| compound | space group | system | method | remark | result | experiment |
|---|---|---|---|---|---|---|
| AuMgZn4 | Cmcm, #63 | - | r²SCAN | - | EFG Vzz (Au) 14.7 ×10²¹ V/m²; EFG asymmetry parameter η at the Au site 0.15 | - |
| Fe2Mn | I41/amd, #141 | - | r²SCAN + spin-orbit coupling | - | orbital moment μL of Mn for spins parallel to the c axis 0.006 Bohr magnetons; orbital magnetic moment of manganese with spins along the a axis 0.005 Bohr magnetons | - |
| rhombohedral thallium bismuth sulfide (01-12)/hexagonal zinc sulfide (10-10) | - | - | r²SCAN+rVV10 with HSE06 band edges | this method missed its lab check | Ec(TlBiS2) - Ec(ZnS) -2.11 eV | - |
| B6Cr2V | P6/mmm, #191 | - | r²SCAN + spin-orbit coupling | - | orbital moment μL of Cr for spins parallel to the c axis -0.010 Bohr magnetons | - |
| F4OW | I4, #79 | Cl_{O} defect, in the growth that favours it most | r²SCAN+rVV10 with HSE06 band edges | further charges may be stable | energy of defect formation with the Fermi level at the gap centre 0.15 eV | - |
| MnSSe | C2/m, #12 | - | r²SCAN + spin-orbit coupling | - | Se orbital moment for magnetization along [0.38 0 1] 0.013 Bohr magnetons; Se orbital moment for magnetization along [−0.71 0 1] 0.013 Bohr magnetons | - |
| NiPt6Zr | C2/m, #12 | - | r²SCAN + spin-orbit coupling | - | Ni orbital moment for magnetization along [−0.44 0 1] 0.031 Bohr magnetons; orbital moment μL of Ni for b-axis magnetisation 0.033 Bohr magnetons | - |
| tetragonal Bi2OS2(001)/cubic boron nitride (100) | - | - | r²SCAN+rVV10 with HSE06 band edges | - | Ev(Bi2OS2) - Ev(BN) 0.17 eV; Ec(Bi2OS2) - Ec(BN) -4.96 eV | - |
| Cs2SbCl6 | I41/amd | - | r²SCAN+rVV10 | - | universal anisotropy index A^U 0.41 | - |
| orthorhombic-I O2Zr | Pbca, #61 | Nb_{Zr} defect, in the growth that favours it most | r²SCAN with HSE06 band edges | - | energy of defect formation with the Fermi level at the gap centre -0.83 eV | - |
| In2PSr6 | P21/c, #14 | - | r²SCAN | - | EFG Vzz (In) 12.0 ×10²¹ V/m²; EFG asymmetry parameter η at the In site 0.78; In quadrupolar coupling magnitude 225 MHz; max. NQR freq. (In) 35.5 MHz; EFG Vzz (P) -1.21 ×10²¹ V/m²; EFG asymmetry parameter η at the P site 0.42 | - |
| HgPu2O2 | I4/mmm | - | r²SCAN | - | EFG Vzz (Hg) 40.4 ×10²¹ V/m²; EFG asymmetry parameter η at the Hg site 0.07; Hg quadrupolar coupling magnitude 378 MHz; max. NQR freq. (Hg) 189 MHz; EFG asymmetry parameter η at the O site 0.15 | - |
| CrNiSe2 | P21/c, #14 | - | HSE06 | - | calculated band gap 0.71 eV | - |
| YPtSb | F-43m | - | PBE0 | - | enthalpy of formation -1.45 eV atom⁻¹ | - |
| Ca5Ga2Sb6 | Pbam, #55 | p-type carriers | r²SCAN + spin-orbit coupling | The undoped crystal's own electrons and holes change the coefficient by 10 μV/K or more up to 10¹⁹ per cm³ at 300 K, up to 10²⁰ at 600 K and up to 10²⁰ at 900 K, and the second set's often at heavier doping and lower temperature too. Those values, of which some even have their sign reversed, hang on the gap, and on giving electrons and holes the same relaxation time. r2SCAN usually makes a gap too narrow. HSE06 gives these bands a gap of 0.30 eV | thermoelectric power at 900 K and a carrier density of 1e+19 cm⁻³ 1 μV K⁻¹ | - |
| Ba3NaO9Os2 | P63/mmc, #194 | - | r²SCAN | - | Os quadrupolar coupling magnitude 112 MHz; max. NQR freq. (Os) 55.9 MHz | - |
| ordered W0.75Mo0.25Te0.5Se1.5 | P-6m2, #187 | negative charge carriers (e⁻) | r²SCAN + spin-orbit coupling | The undoped crystal's own electrons and holes change the coefficient by 10 μV/K or more up to 10¹⁹ per cm³ at 900 K, and the second set's often at heavier doping and lower temperature too. Those values hang on the gap, and on giving electrons and holes the same relaxation time. r2SCAN usually makes a gap too narrow. HSE06 gives these bands a gap of 1.08 eV | peak thermoelectric power factor per relaxation time at room temperature 23 ×10¹⁰ W/(m K² s); peak thermoelectric power factor per relaxation time at 600 K 50 ×10¹⁰ W/(m K² s); peak thermoelectric power factor per relaxation time at 900 K 73 ×10¹⁰ W/(m K² s) | - |
| Co2Fe8Si | C2/m, #12 | - | r²SCAN + spin-orbit coupling | - | orbital moment μL of Si for b-axis magnetisation -0.003 Bohr magnetons; Co orbital moment for magnetization along [−0.29 0 1] 0.072 Bohr magnetons; Si orbital moment for magnetization along [−0.29 0 1] -0.002 Bohr magnetons | - |
| ZrTi2NiIr2Al3 | Amm2 | - | r²SCAN | - | EFG Vzz (Ir) 34.2 ×10²¹ V/m²; EFG asymmetry parameter η at the Ir site 0.11; Ir quadrupolar coupling magnitude 675 MHz; max. NQR freq. (Ir) 338 MHz | - |
| AuCu2Pt8 | C2/m, #12 | - | r²SCAN | - | EFG Vzz (Au) -2.59 ×10²¹ V/m²; EFG asymmetry parameter η at the Au site 0.10 | - |
| AlF5Hg | Immm, #71 | - | r²SCAN | - | EFG Vzz (Hg) -17.3 ×10²¹ V/m²; EFG asymmetry parameter η at the Hg site 0.76; Hg quadrupolar coupling magnitude 162 MHz; max. NQR freq. (Hg) 88.2 MHz | - |
| F8HgK6 | R-3, #148 | - | r²SCAN | - | Hg quadrupolar coupling magnitude 11.0 MHz; max. NQR freq. (Hg) 5.49 MHz | - |
| Ba2LiN4Re | P21/m, #11 | Ba_{i} defect, in the growth that favours it most | r²SCAN with HSE06 band edges | further charges may be stable | energy of defect formation with the Fermi level at the gap centre 0.94 eV | - |
| CuRbS3Zr | Cmcm, #63 | on the r2SCAN structure | G0W0 from r²SCAN | - | calculated smallest valence-to-conduction band separation at the same k-point 1.72 eV | band gap = 1.44 eV (diffuse reflectance) |
| AuLa2O2 | I4/mmm, #139 | - | r²SCAN | - | EFG Vzz (Au) 33.5 ×10²¹ V/m²; EFG asymmetry parameter η at the Au site 0.00 | - |
| Al3C3Lu | P63/mmc, #194 | p-type carriers | HSE06 + spin-orbit coupling | - | thermoelectric power at 600 K and a carrier density of 1e+21 cm⁻³ 62 μV K⁻¹ | - |
| F2O6PdS2 | P-3, #147 | at 300 K | r²SCAN+rVV10 | - | four-phonon share of heat-carrying phonon scattering in per cent 11; wave-like tunneling share of κL in percent 9 | - |
| Cl9K3Mo2 | P63/m, #176 | - | r²SCAN + spin-orbit coupling | - | magnetic anisotropy constant K -0.023 MJ/m³; MAE -0.026 meV per magnetic atom | - |
| P-4m2 CdZnTe2(100) [zincblende (110)] on Fd-3m C(110) | - | - | r²SCAN+rVV10 | - | work of separation W_sep 1.23 J m⁻²; interfacial dipole energy -1.11 eV | - |
| AuMg5 | P-62m, #189 | - | r²SCAN | - | EFG Vzz (Au) -4.33 ×10²¹ V/m²; EFG asymmetry parameter η at the Au site 0.00; Au quadrupolar coupling magnitude 57.2 MHz; max. NQR freq. (Au) 28.6 MHz | - |
| CoMgO6Si2 | C2/c, #15 | - | HSE06 | - | calculated smallest valence-to-conduction band separation at the same k-point 4.62 eV | - |
| Al8Ir2V | Immm, #71 | - | r²SCAN | - | EFG Vzz (Ir) -18.0 ×10²¹ V/m²; EFG asymmetry parameter η at the Ir site 0.37; Ir quadrupolar coupling magnitude 355 MHz; max. NQR freq. (Ir) 181 MHz | - |